First-principles data

Within DFT-r2SCAN, Sr2CaRh [Pnma] is found to have a bulk modulus of 26 GPa.
Ca2DyPd3 [Cmmm] was studied in DFT-r2SCAN, where its bulk modulus equals 66 GPa.
Within DFT-PBEsol, Pd7Se2 [P21/c] is found to have a bulk modulus of 165 GPa.
Within r²SCAN+rVV10, SrRhSn4 [Cmcm] is found to have a bulk modulus of 69 GPa.
Pd2AuSn2 [P3m1] was studied in DFT (LDA), where its bulk modulus equals 137 GPa.
Within r²SCAN+U, CoO2 [C2/m] is found to have a bulk modulus of 130 GPa.
BaSnO3 [C2/c] was studied in DFT-r2SCAN, where its bulk modulus equals 52 GPa. In the lab, BaSnO3 (cubic perovskite, Pm-3m) shows a bulk modulus of 178 GPa (powder, high-pressure x-ray diffraction).
SmTiCo11 [Imm2] was studied in DFT-r2SCAN, where its bulk modulus equals 169 GPa.
AgZn2AlS4 [I-42m] was studied in DFT-r2SCAN, where its bulk modulus equals 75 GPa.
Within r²SCAN+U, MgNiSi2O6 [C2/c] is found to have a bulk modulus of 134 GPa.
Pt6AlSn [P4/mmm] was studied in DFT-r2SCAN, where its bulk modulus equals 233 GPa.
OsPdSb6 [Pn-3] was studied in DFT-r2SCAN, where its bulk modulus equals 95 GPa.
Li2Mn5F12 [P21/c] was studied in r²SCAN+U, where its bulk modulus equals 81 GPa.
Nb5Sb4 [I4/m] was studied in DFT-r2SCAN, where its bulk modulus equals 100 GPa.
Pt5In2 [Cccm] was studied in DFT-r2SCAN, where its bulk modulus equals 188 GPa.
Within DFT-r2SCAN, GaNbO4 [C2/m] is found to have a bulk modulus of 188 GPa.